Compound; Space group; Case; Theory; Remark; Vacuum work function [eV]; measured
AlRu; Pm-3m; (2 -1 1) face, unreconstructed, vicinal to Al-ended (100), second lowest-energy edge termination in PBEsol at midway chemical potentials, whose least coordinated atom is Al with 4 neighbours, with 1 more Al atom per period than the crystal and its terraces would have; r2SCAN+rVV10 on rescaled PBEsol geometries; not checked against measurements; 4.19; -
(011)-oriented RhSi surface; Pnma; outer planes as cut: Rh2/Si2/Si2/Rh2 at depths of 0.0/0.7/1.8/2.5 Å, axes: 5.6 × 3.1 × 6.4 Å; optB88-vdW//rev-vdW-DF2; not checked against measurements; 4.67; -
Cu; Fm-3m; (775) surface, unreconstructed, vicinal to (111); LDA on rescaled PBEsol geometries; not checked against measurements; 5.04; Cu (Fm-3m): work function = 4.48 eV (approximate, photoelectric threshold)
(021)-oriented Si₂Zr surface; Cmcm; outer planes as cut: Si/Zr/Zr/Si at depths of 0.0/0.7/0.9/1.6 Å, axes: 3.7 × 14.8 × 3.7 Å; optB88-vdW//rev-vdW-DF2; not checked against measurements; 4.11; Si2Zr (Cmcm): work function = 3.9 eV (approximate mid-value of reported values)
(553)-oriented CoSi₂ surface; -; fluorite-type, no reconstruction, stoichiometric stepped surface with (111) terraces ending in a full Si-Co-Si layer, edge termination ranked most stable by PBEsol at the midpoint of the chemical potential range, minimum coordination number 6 (on Co); RPBE on rescaled PBEsol geometries; not checked against measurements; 4.88; -
pseudomorphic monolayer of Rh on Ir(111); -; -; PBEsol; the added element's arrangement is assumed; 5.27; -
clean (001) face of TiSi₂ in the C54 structure; -; -; PBEsol on r2SCAN+rVV10 geometries; "the thin slab distorts; the surface is metastable, as it has a lower form"; 3.84; -
(101)-oriented Si₂W surface; I4/mmm; outer planes as cut: W/Si/Si/W at depths of 0.0/1.0/2.0/3.0 Å, axes: 3.2 × 3.2 × 7.9 Å; r2SCAN+rVV10//rev-vdW-DF2; not checked against measurements; 4.02; Si2W (I4/mmm): work function = 4.7 eV (300 K)
(11-21)-oriented Si₂V surface; P6₂22; outer planes as cut: VSi2/Si/VSi/VSi2 at depths of 0.0/1.4/1.5/1.8 Å; rev-vdW-DF2; not checked against measurements; 4.61; Si2V (P6222): work function = 3.2 eV (298 K)
Mo; Im-3m; (3 3 -2) face, vicinal to (110), no surface reconstruction; PBEsol; not checked against measurements; 4.06; -
Pt(111), with a quarter layer of O in fcc hollows (2×2); -; -; r2SCAN+rVV10; -; 5.89; -
pseudomorphic monolayer of Pt on Ru(0001); -; -; r2SCAN+rVV10; the added element's arrangement is assumed; 5.62; -
(430)-oriented AlNi surface; Pm-3m; unreconstructed vicinal with (110) terraces, next-to-lowest-energy edge termination in PBEsol with chemical potentials halfway between their limits, least coordinated site 8-coordinate Ni, 0.5 Al missing per repeat compared with bulk and terraces; RPBE on rescaled PBEsol geometries; not checked against measurements; 4.51; AlNi (CsCl structure (B2), Pm-3m): work function = 4.81 eV ((110) face, photoemission low-energy cutoff)
bare cubic TaN(100), distorted; -; in the lower form that is left once adsorbed CO is removed; r2SCAN+rVV10; "the thin slab distorts; the surface is metastable, as it has a lower form"; 4.12; -
PtSi; Pnma; (101) surface, outer planes as cut: Si/Si/Si/Pt at depths of 0.0/0.8/1.5/1.6 Å, axes: 5.7 × 3.6 × 6.0 Å; optB88-vdW//rev-vdW-DF2; not checked against measurements; 4.62; PtSi (Pnma): work function = 4.97 eV
(113)-oriented NiSi₂ surface; -; CaF2 type, unreconstructed, vicinal of (111), intact Si-Ni-Si terrace layer, 3rd lowest-energy edge (PBEsol, midpoint μ), min. CN = 4 at Ni, ΔN_Si = −1 per period vs. bulk + terraces; RPBE on rescaled PBEsol geometries; not checked against measurements; 4.26; -
(301)-oriented CoSi surface; P2₁3; outer planes as cut: Si/Si/Co/Co at depths of 0.0/0.1/0.4/0.6 Å; rev-vdW-DF2; not checked against measurements; 4.76; CoSi (P213): work function = 4.87 eV (polycrystal)
NbAl3; I4/mmm; (211) surface, outer planes as cut: Al/Nb/Al/Al at depths of 0.0/0.4/0.8/1.3 Å, axes: 3.8 × 3.8 × 8.6 Å; optB88-vdW//rev-vdW-DF2; not checked against measurements; 4.12; -
(310)-oriented AlCu surface; C2/m; outer planes as cut: Cu/Al/Cu/Al at depths of 0.0/0.2/0.6/0.9 Å, axes: 12.1 × 4.1 × 6.9 Å; RPBE//rev-vdW-DF2; not checked against measurements; 4.47; -
(111)-oriented HfSi surface; Pnma; outer planes as cut: Si/Hf/Si/Hf at depths of 0.0/0.7/0.8/1.1 Å, axes: 6.9 × 3.8 × 5.2 Å; RPBE//rev-vdW-DF2; not checked against measurements; 4.11; -
cobalt (0001) surface; -; -; r2SCAN+rVV10; -; 5.11; -
(110)-oriented IrSi surface; Pnma; outer planes as cut: Si/Ir2/Si/Si at depths of 0.0/0.5/1.0/1.4 Å, axes: 5.6 × 3.3 × 6.3 Å; RPBE//rev-vdW-DF2; not checked against measurements; 4.73; IrSi (Pnma): work function = 5.08 eV (photoemission in UHV)
TiN; Fm-3m; (7 -1 1) surface, unreconstructed, vicinal to (100), second lowest-energy edge termination in PBEsol at midway chemical potentials, whose least coordinated atom is Ti with 3 neighbours, with 0.5 fewer N atoms per period than the crystal and its terraces would have; PBEsol; not checked against measurements; 3.21; -
(10-12)-oriented Al₃Ni₂ surface; P-3m1; outer planes as cut: Al/AlNi/AlNi/Al at depths of 0.0/0.7/1.3/2.0 Å, axes: 4.0 × 4.0 × 4.9 Å; rev-vdW-DF2; not checked against measurements; 4.40; -